| crystal | symmetry | case | theory | remark | result | lab value |
|---|---|---|---|---|---|---|
| TiGeSi | P2 | Ti-site Sc (next to 5 Ge, 5 Si and 4 Ti), 25% Sc | DFT-PBE | - | unit-cell edge length a 4.982 Å; b 8.585 Å; c lattice constant 5.061 Å; average bond length at the dopant site (14 nearest neighbors) 2.952 Å; lattice volume change on a per-atom basis 3.823 % | - |
| Zr3TiS5Se3 | P3m1 | S-site Cl (site 5 of 5), 6.67% Cl | hybrid DFT (HSE06) | doubtful | net magnetic moment of the simulation cell (spin only) 1 μ_B; largest atomic spin magnetic moment 0.326 μ_B | - |
| B2 FeRh | - | - | MACE-MPA-0 (machine-learned potential) | - | V/N 13.7 Å^3/atom | volume 13.41 Å³/atom (diffraction) |
| Y3Sc2GaN6 | P3m1 | neutral Sc-on-Y antisite (site 3 of 3), 36-atom cell, from the pure elements | DFT (LDA) | doubtful: it includes the strain energy of another functional's geometry | E_f -0.28 eV | - |
| ZrN (10-10) | P63/mmc | 13.8 Å film | DFT-PBE | - | density of electronic states g(E) within roughly 0.2 eV on either side of the Fermi level 0.377 states/eV per atom | - |
| hcp Gd | P63/mmc | (0001) surface, 8.5 Å film | RPBE | doubtful: it includes the strain energy of another functional's geometry | surface energy 0.77 J m⁻² | - |
| TiP2S6 | Fdd2 | neutral P-on-S antisite (site 2 of 3), 36-atom cell | DFT-PBEsol | - | net magnetic moment of the simulation cell (spin only) 0.999 μ_B; largest atomic spin magnetic moment 0.278 μ_B | - |
| In2AlP2Sb | Imm2 | (010) surface, 10.6 Å film | MACE-MPA-0 (machine-learned potential) | - | surface energy 0.54 J m⁻² | - |
| Ag4OF | P2/m | - | SevenNet-l3i5 (machine-learned potential) | - | alloy formation enthalpy from the P-3m1 parent compounds Ag2F and Ag2O -15.68 meV/atom | - |
| Li2CaSiO4 | I-42m | (100) surface, 7.6 Å film | DFT (r2SCAN) | - | surface energy 1.23 J m⁻² | - |
| magnesite (MgCO3) | R-3c | neutral interstitial Li atom, 40-atom cell, from the pure elements | PET-OMat-S (machine-learned potential) | - | E_f 0.49 eV | - |
| C | Fd-3m | (111) surface, 6.2 Å film, hydrogen-capped | DFT-PBE | - | E_vac − E_VBM 3.76 eV | - |
| AuGaTe2 | R3m | - | DFT-PBEsol | doubtful | Fermi-surface average of vF 4.455 10⁵ m/s | - |
| ilmenite NaSbO3 | R-3 | (11-20) surface, 10.7 Å film | rSCAN | - | electron affinity (EA) 4.74 eV | - |
| InGaAlAs3 | P63mc | (10-10) surface, 3.5 Å film | DFT (LDA) | - | E_vac − E_VBM 5.25 eV | - |
| 3R-LaCuO2 | - | - | DFT (LDA) | - | V/N 17.5 Å^3/atom | volume 18.10 Å³/atom (diffraction) |
| Al3InSb4 | P-43m | - | PET-OMAD-S+D3(BJ) (machine-learned potential) | - | Voigt–Reuss–Hill shear modulus 27.38 GPa; polycrystalline Young's modulus (Hill) 70.20 GPa; alloy formation enthalpy from the F-43m parent compounds InSb and AlSb 5.378 meV/atom; ν (Hill average) 0.282; Vickers hardness predicted by an empirical model 4.134 GPa; longitudinal wave speed cL in a polycrystal 4.324 km s⁻¹ | - |
| α-CuInSe2 (110) | - | 8.2 Å film | DFT (LDA) | - | electron affinity (EA) 4.60 eV | CuInSe2 (chalcopyrite, I-42d): electron affinity 4.58 eV (300 K) |
| ThCr2Si2-type BaPd2As2 (100) | - | 8.9 Å film | vdW-DF-cx | - | density of electronic states g(E) within roughly 0.2 eV on either side of the Fermi level 0.390 states/eV per atom | - |
| Sb2Se3 | Pnma | sheet, 1 layer | PBE+D3 | - | directional harmonic mean hole mass ⟨1/mh*⟩⁻¹ 0.598 m₀ | - |
| MgInAlO4 | Imma | Al-site Co, 1 in 4 | DFT-PBEsol | doubtful | substitution energy 5.20 eV | - |
| FeSe (11-20) | P63/mmc | 3.7 Å film | DFT (r2SCAN) | doubtful | WF 4.97 eV | FeSe (P4/nmm): work function 5.05 eV (on the (001) face, by laser photoemission, on a cleaved crystal) |
| CdHgZn2S4 | P3m1 | (11-20) surface, 8.0 Å film | vdW-DF-cx | - | electron affinity (EA) 3.96 eV | - |
| CoIr | P4/mmm | - | DFT-PBEsol | - | D_calc 17.16 g cm⁻³; average distance from each atom to its closest neighbor 2.563 Å; mean separation ⟨d⟩ between iridium and its 12 closest neighbors 2.582 Å; mean separation ⟨d⟩ between cobalt and its 12 closest neighbors 2.582 Å | - |